Simulation summary

| compound | symmetry | system | functional | remark | result | measured |
|---|---|---|---|---|---|---|
| AlSbO4 | Cmcm | keeping the AlAsO4 lattice | evGW0@r²SCAN | - | calculated band gap 4.15 eV | - |
| ZrSiC2 | Pmn2_1 | - | DFT (r2SCAN) | - | energy of formation -0.29 eV/atom | - |
| RuTi3CN | Imm2 | - | r²SCAN+SOC | - | density of states within about 0.2 eV of the Fermi level 0.669 states/eV per atom | - |
| Cu2Ag3 | Immm | on the lattice of Au2Ag3 | DFT (r2SCAN) | without LO-TO splitting | top optical phonon 129 cm-1 | - |
| PbCs2F6 | P-3m1 | - | vdW-DF3-opt2 | - | mean electron mass 0.98 m_e | - |
| ordered Sn0.75Ge0.25O2 | Immm | - | DFT (PBEsol) | - | calculated band gap 0.92 eV | - |
| Ni5Mn | Cmmm | keeping the TaNi5 lattice | HISS | - | density of states within about 0.2 eV of the Fermi level 0.278 states/eV per atom; spin polarisation near the Fermi level -26.56 %; largest spin moment on one atom 4.111 μB | - |
| InB3As4 | Cm | - | hybrid DFT (HSE06) | - | calculated band gap 0.33 eV | - |
| In2TlSc3Te6 | C2/m | - | PET-OMat-S (machine-learned potential) | - | transverse speed of sound in a polycrystal 1.873 km/s; elastic Debye temperature 195.7 K | - |
| 1T-PtTe2 | - | -1% strain applied along the [11-20] axis | DFT (PBEsol) | doubtful: it relaxed to a cell whose proportions differ from the given one's by over 8% | volume 24.2 Å³/atom | unstrained PtTe2 (P-3m1): volume = 24.43 Å³/atom (diffraction) |
| PbVO2 | R-3m | +1% strain applied along the [1-100] axis | DFT (r2SCAN) | - | density of states within about 0.2 eV of the Fermi level 0.469 states/eV per atom; mean Fermi velocity 3.424 10⁵ m/s; spin polarisation near the Fermi level 84.63 %; largest spin moment on one atom 1.599 μB; energy relative to the unstrained cell -12.46 meV/atom; uniaxial stress, positive in tension -4.383 GPa | - |
| CdMgSSe | R3m | -1.5% biaxial strain in the (0001) plane | DD-r²SCANH | - | calculated smallest direct gap 2.701 eV | - |